DFT (r2SCAN) predicts that Ta$_{3}$VCo$_{2}$ in Fmm2 has a density of states within about 0.4 eV of the Fermi level of 0.947 states/eV per atom and a highest zone-centre vibration of the computed cell of 337.6 cm⁻¹. DFT (PBEsol) predicts that Pd$_{3}$B$_{2}$ in R$\bar{3}$c has a density of 9.707 g/cm³, a mean distance to the nearest neighbour of 2.113 Å, a lattice constant a of 5.592 Å, a lattice constant c of 12.92 Å and a mean distance from the Pd site to its 4 nearest neighbours of 2.164 Å. DFT (PBEsol) gives V$_{2}$MoO$_{8}$ in Cmm2 (biaxially strained by -2% in the (001) plane) an energy relative to the unstrained cell of 9.625 meV/atom. DFT (PBEsol) gives RbAu$_{3}$S$_{2}$ in P$\bar{3}$m1 (remark: without LO-TO splitting) a highest zone-center phonon frequency of 343 cm⁻¹. DFT (PBEsol) predicts that ordered Sr$_{0.75}$Ca$_{0.25}$Br$_{2}$ in I4/mmm (-1.5% axial strain in the [001] direction) has a lowest optical phonon at the zone centre (negative if imaginary) of 21.60 cm⁻¹. rMS-RPBEl gives L12 Fe$_{3}$Ga (under +4.5% shear between [001] and [110]) a density of states within about 0.2 eV of the Fermi level of 0.420 states/eV per atom, a mean Fermi velocity of 3.116 10⁵ m/s, a spin polarisation near the Fermi level of -56.18 %, a largest spin moment on one atom of 2.435 μB, an energy relative to the unstrained cell of 10.57 meV/atom and a shear stress of 6.263 GPa. In experiments on unstrained Fe3Ga (Fm-3m), the ordered moment is 1.7 μB (for Fe). DFT (LDA) gives CuNiGe$_{4}$ in R$\bar{3}$m a lowest optical phonon at the zone centre (negative if imaginary) of 59.93 cm⁻¹. hybrid DFT (HSE06) predicts that ordered CSi$_{0.5}$Ge$_{1.5}$ in Cm has a density of states within about 0.2 eV of the Fermi level of 0.122 states/eV per atom. PET-OMat-S (machine-learned potential) predicts that ordered Mg$_{0.5}$Hg$_{0.25}$Zn$_{0.25}$Te in P3m1 has a volume of 33.8 Å³ per atom. HSE06+D3 predicts that CuC2N3 in Cmcm has a calculated smallest direct gap of 4.087 eV. DFT (r2SCAN) predicts that ordered In$_{0.75}$Al$_{0.25}$P$_{0.25}$Sb$_{0.75}$ in R3m has a density of 5.101 g/cm³, a mean distance to the nearest neighbour of 2.655 Å, a lattice constant a of 4.455 Å, a lattice constant c of 43.62 Å and a mean distance from the In site to its 4 nearest neighbours of 2.765 Å. r2SCAN+D3(BJ) predicts that monoclinic fergusonite LuNbO$_{4}$ (remark: doubtful: it includes the strain energy of another functional's geometry) has a formation energy of -3.46 eV per atom. DFT (PBEsol) predicts that PbBiVO5 in P-1 (at 5 GPa) has a lowest optical phonon at the zone centre (negative if imaginary) of 47.60 cm⁻¹, a mean electronic relative permittivity of 5.969 and a long-wavelength refractive index (mean over directions) of 2.443. DFT (LDA) predicts that LiHg$_{2}$TlSe$_{2}$S$_{2}$ in C2 (remark: doubtful: the gap is so narrow that the bands may be crossed or inverted) has a calculated smallest direct gap of 0.139 eV. hybrid DFT (HSE06) predicts that Na$_{2}$HfTeO$_{6}$ in R$\bar{3}$ has a lowest optical phonon at the zone centre (negative if imaginary) of 80.96 cm⁻¹. DFT (PBEsol) gives PoGa$_{2}$S$_{4}$ in I4/m (biaxially strained by +3.6% in the (001) plane) a volume of 25.1 Å³ per atom.